First-principles data

According to GGA-PBEsol, Sr5MgO6 (space group C2/m) (+3% biaxial strain in the (100) plane) has a calculated minimum direct band gap of 3.219 eV.
At the DFT-LDA level, HfSn2Se4Te2 (space group C2/m) shows a calculated band gap of 0.00 eV.
At the GGA-PBEsol level, CN (space group Pnnm) (+1% uniaxial strain along [010]) (remark: without LO-TO splitting) shows a top zone-centre optical mode of 1327 cm^-1. Measurements on unstrained CN (Pbca) find a highest zone-centre phonon of 2340 cm⁻¹ (20 K, Raman spectroscopy).
According to GGA-PBEsol, Cd5SSe4 (space group I-4) has a conduction-band effective mass of 0.06 m_0.
At the TASK level, Al2GaSbAs2 (space group P1) shows a conduction-band effective mass of 0.15 m_0.
According to PET-MAD-S 1.6 (machine-learned potential), Pd7Cd (space group Fm-3m) has a mean atomic volume of 15.3 Å^3/atom.
At the HSE06 hybrid DFT level, Li2SiS3 (space group Cc) shows a mean atomic volume of 19.5 Å^3/atom.
According to mBEEF, TaNbCu3Al3 (space group P4mm) has a formation enthalpy of -0.07 eV/atom.
According to GGA-PBEsol, CsIn3Br4 (space group Cmmm) has a Debye temperature from elastic constants of 116.6 K.
At the GGA-PBEsol level, Tl2PdHgCl6 (space group C2/m) (+4.5% shear deformation between [001] and [010]) (remark: without LO-TO splitting) shows a top zone-centre optical mode of 352 cm^-1.
At the rVV10 level, NbSi2 (space group Cmcm) (-1.2% (001) biaxial strain) shows a mean atomic volume of 15.3 Å^3/atom. As measured, unstrained NbSi2 (P6222) has a volume of 14.60 Å³/atom (diffraction).
According to M11-L, NaMgP (space group P4/nmm) has a calculated band gap of 1.82 eV.
At the BEEF-vdW level, Ba2SrWO6 (space group Fm-3m) (in the Ba2CaWO6 lattice) shows a min. optical phonon freq. at Γ (imag. as negative) of -155.5 cm^-1.
According to PET-MAD-S 1.6 (machine-learned potential), AgCu5 (space group P4/mmm) (pressurized to 20 GPa) has a min. optical phonon freq. at Γ (imag. as negative) of 107.5 cm^-1.
At the HSE12s level, SrInClBr2 (space group P21/m) (-1.2% biaxial strain in the (001) plane) shows a calculated band gap of 3.52 eV.
At the r2SCAN meta-GGA level, Y3PtZn2 (space group P-3m1) shows a c-axis resistivity–mean free path product of 19.06 10⁻¹⁶ Ω m².
According to GGA-PBEsol, Mg2RuIn (space group Imm2) has a min. optical phonon freq. at Γ (imag. as negative) of 87.14 cm^-1, a λ of 0.402 and an electronic mean free path at room temperature of 6.193 nm.
According to r2SCAN meta-GGA, K2HgSnSe4 (space group I-42m) (+3% biaxial strain in the (001) plane) (remark: without LO-TO splitting) has a top zone-centre optical mode of 235 cm^-1.
According to vdW-DF-cx, NbPd (space group P4/mmm) has an average DOS within approximately ±0.4 eV of the Fermi level of 0.774 states/eV per atom.
At the HISS level, Mg3Zn3S2Te4 (space group P1) shows a calculated band gap of 2.55 eV.
At the HSE06 hybrid DFT level, moncheite (PtTe2) (-1.6% (0001) biaxial strain) (remark: without LO-TO splitting) shows a top zone-centre optical mode of 183 cm^-1.
According to PET-MAD-S 1.6 (machine-learned potential), CaGaAlS4 (space group Cmcm) has a bulk modulus K of 58 GPa.
At the HSE06+D3(BJ) level, AsSeF (space group P2_1/m) shows a min. optical phonon freq. at Γ (imag. as negative) of 60.37 cm^-1.
At the GGA-PBEsol level, Hg3SSe2 (space group P3m1) ([11-20] axis strained uniaxially by -0.8%) shows a mean atomic volume of 27.6 Å^3/atom.
According to GGA-PBEsol, Ta7Pt (space group I4/mmm) has a formation enthalpy of -0.20 eV/atom.
At the r2SCAN+D3(BJ) level, SiTe2F5 (space group C2/m) (remark: doubtful) shows a length of lattice vector a of 12.05 Å.
According to r2SCAN meta-GGA, B4NAs2Bi (space group I-4) has a hole effective mass (harmonic mean over directions) of 0.305 m_0.
At the r2SCAN meta-GGA level, InBPAs (space group Pmm2) shows a min. optical phonon freq. at Γ (imag. as negative) of 30.52 cm^-1.
According to DFT-LDA, CoPdP (space group P4/nmm) (remark: without LO-TO splitting) has a top zone-centre optical mode of 471 cm^-1.
According to GGA-PBEsol, Cu2Al2Te3Se (space group C2) has a bulk modulus K of 61 GPa.
At the r2SCAN+rVV10 level, RbScZnCl6 (space group P312) shows a calculated band gap of 4.20 eV.
According to PET-OMAD-S (machine-learned potential), Hf2Sn2SeS (space group P4mm) (remark: without LO-TO splitting) has a top zone-centre optical mode of 272 cm^-1.